We ran HSE06 on a neutral In vacancy (site 2 of 5) in In5NP2As2 (space group Cm) (30-atom cell) (remark: doubtful: the moment doesn't fit the electron count, so bands are partly filled on this k-mesh) and found that its theoretical widest gap in the density of states around E$_{F}$ is 0.482 eV, its theoretical energy of the lowest unoccupied state relative to the highest occupied state is 0.000 eV, its net spin magnetic moment per cell is 2.49 Bohr magnetons and its maximum spin magnetic moment on a single atom is 0.713 Bohr magnetons. We ran PBEsol on FeNiTlTeS (space group C222$_{1}$) (remark: not the ground state) and found that its mean atomic volume is 20 A^3/atom. When O on the N site (O$_\text{N}$) in Na$_{2}$NBr (space group P-6m2) (1 of 8 replaced) is calculated with r²SCAN, the substitution energy is -2.0 eV. When the (010) AuCuSn$_{8}$ surface (space group C222) (film 17.6 angstroms in thickness) is calculated with MACE-MPA-0 (machine-learned potential), the E$_{surf}$ is 0.3 J/m2. When Ga$_{6}$AlIn$_{5}$As$_{3}$Sb$_{9}$ (space group Cm) is calculated with PET-OMat-S (machine-learned potential), the bulk modulus K is 43 GPa. When the (111) fcc Au surface (film 7.1 angstroms in thickness) is calculated with PBEsol, the E$_{surf}$ is 1.0 J/m2. Experimentally, Au (fcc, Fm-3m) has a mean surface energy of 1.4 J/m². We ran rev-vdW-DF2 on a two-dimensional (2D) nanosheet of PdNb$_{2}$S$_{6}$ (space group C2/m) (thickness of 2 layers) and found that its work function Φ is 5.8 eV. When the (110) body-centered cubic V surface (film 8.5 angstroms in thickness) is calculated with PBE, the ⟨d$_{NN}$⟩ is 2.487 Å, the geometric slab thickness excluding atomic radii is 6.091 Å and the minimum nearest-neighbour distance is 2.487 Å. When a neutral vacant Ge site (Va$_\text{Ge}$) in ordered PtGe$_{0.5}$Si$_{0.5}$ (space group Pmc2$_{1}$) (relative to the pure elements, supercell of 32 atoms) is calculated with MACE-MPA-0 (machine-learned potential), the formation energy is 0.9 eV. When Ta$_{3}$CN$_{2}$ (space group Amm2) is calculated with PBEsol, the mean atomic volume is 11 A^3/atom. We ran PBE on the (10-10) Nb$_{2}$CN surface (space group R-3m) (film 5.4 angstroms in thickness) and found that its work function Φ is 4.3 eV. When the (001) W$_{2}$Mo$_{5}$ surface (space group C2/m) (film 15.5 angstroms in thickness) is calculated with EAM (force field), the E$_{surf}$ is 2.8 J/m2. We ran HSE06@PBE on Pb$_{2}$P$_{2}$S$_{7}$ (space group C2) and found that its theoretical E$_{gap}$ is 2.4 eV. We ran Stillinger-Weber (force field) on Zn$_{4}$CdHgS$_{6}$ (space group Pm) and found that its mean atomic volume is 21 A^3/atom. We ran PBE+SOC on the (111) surface of diamond-cubic Ge (space group Fd-3m) (16.4 Å film, hydrogen-capped) and found that its E$_{vac}$ − E$_{VBM}$ is 4.3 eV. When a neutral vacant Al site (Va$_\text{Al}$) (site 1 of 2) in InAl$_{2}$N$_{3}$ (space group Cmc2$_{1}$) (24 atoms/cell) is calculated with PBE, the net spin magnetic moment per cell is 2.928 Bohr magnetons and the maximum spin magnetic moment on a single atom is 0.238 Bohr magnetons. When In$_{4}$B$_{4}$N$_{4}$AsP$_{3}$ (space group P3m1) is calculated with PET-OMat-S (machine-learned potential), the elastic stiffness constant C$_{44}$ is 48.51 GPa, the maximum phonon frequency at Γ (simulation cell) is 914.9 cm⁻¹ and the ΔE$_{mix}$ vs. P3m1 InBNP and P3m1 InBNAs is 0.057 meV/atom. We ran PBE on PbSb$_{2}$O$_{6}$ (space group P-31m) and found that its cell length a is 5.382 Å, its unit-cell edge length c is 5.471 Å, its D$_{calc}$ is 6.614 g/cm^3, its ⟨d$_{NN}$⟩ is 2.089 Å and its minimum nearest-neighbour distance is 2.025 Å. As measured, it has a = 5.295, c = 5.372 Å (diffraction). When the (10-11) Cu$_{2}$Al$_{3}$ surface (space group R-3m) (film 4.9 angstroms in thickness) is calculated with SevenNet-0 (machine-learned potential), the E$_{surf}$ is 1.1 J/m2. We ran MACE-MPA-0 (machine-learned potential) on a neutral vacant Si site (Va$_\text{Si}$) (next to 9 Si, 2 Ta and 3 Ti) in TiTaSi$_{4}$ (space group F222) (relative to the pure elements, supercell of 36 atoms) and found that its formation energy is 2.0 eV. When the (010) HgP$_{4}$ surface (space group P2$_{1}$/c) (film 13.0 angstroms in thickness) is calculated with r²SCAN, the CBM depth below vacuum is 4.4 eV. We ran PBEsol on Fe$_{5}$CoNi$_{4}$ (space group P2/m) and found that its cell length a is 4.313 Å, its lattice constant b is 2.461 Å, its unit-cell edge length c is 10.24 Å, its D$_{calc}$ is 8.859 g/cm^3, its ⟨d$_{NN}$⟩ is 2.461 Å and its lattice angle β of the conventional cell is 98.69 °. When a two-dimensional (2D) nanosheet of PbZnO$_{2}$ (space group P4mm) (1 ML) is calculated with rVV10, the orientationally averaged effective hole mass (harmonic average) is 0.565 m0. When the (001) ordered Ge$_{0.5}$Sn$_{0.5}$O$_{2}$ surface (space group P2$_{1}$/c) (film 5.1 angstroms in thickness) is calculated with PBE, the CBM depth below vacuum is 6.2 eV.